Computed values

trigonal calcium vanadium zinc fluoride (CaVZnF6) in P312 by ωB97X → largest spin moment on one atom 2.698 μB
Ba2Er2O5 in C2/m by PBEsol → largest spin moment on one atom 2.861 μB
tetragonal Ba2Ag2CoO2Se2 in I4/mmm by HSE06 → largest spin moment on one atom 2.717 μB [measured: ordered moment 3.97 μB (for Co, 5 K, powder neutron diffraction)]
tetragonal intermetallic Ti3WAu2 in P4/mmm by HSE06 (remark: doubtful) → largest spin moment on one atom 0.984 μB
rhombohedral BiFeO3 in R3c, -2% biaxial strain in the (10-10) plane by AM05 → largest spin moment on one atom 3.611 μB [measured: unstrained BiFeO3 (rhombohedrally distorted perovskite, R3c): ordered moment 4.11 μB (single crystal, for Fe)]
rhombohedral titanium vanadium molybdenum oxide (TiV2MoO6) in R3 by MS-B86bl (remark: doubtful) → largest spin moment on one atom 1.955 μB
tetragonal rubidium chromium fluoride (Rb2CrF4) in I4/mmm by PBEsol (remark: doubtful: two programs disagree under PBEsol) → largest spin moment on one atom 3.306 μB
monoclinic gadolinium rubidium sodium sulfide (Gd3RbNa2S6) in C2/m by HSE06 → largest spin moment on one atom 7.014 μB
monoclinic CuC4N2H4Cl2 in C2/m by HSE06+D3(BJ) → largest spin moment on one atom 0.690 μB
trigonal barium manganese tungsten oxide (BaMnWO6) in P312, +1% uniaxial deformation along [11-20] by PBEsol → largest spin moment on one atom 2.524 μB, energy relative to the unstrained cell 0.585 meV/atom, uniaxial stress, positive in tension 1.332 GPa
monoclinic nickel aluminum sulfide (NiAl2S4) in C2/m, in the unit cell of NiGa2S4 by HSE06 → largest spin moment on one atom 1.576 μB
hexagonal cesium dysprosium sulfide (CsDyS2) in P63/mmc by LDA+U+SOC → largest spin moment on one atom 4.820 μB, largest orbital moment on one atom, in size 2.455 μB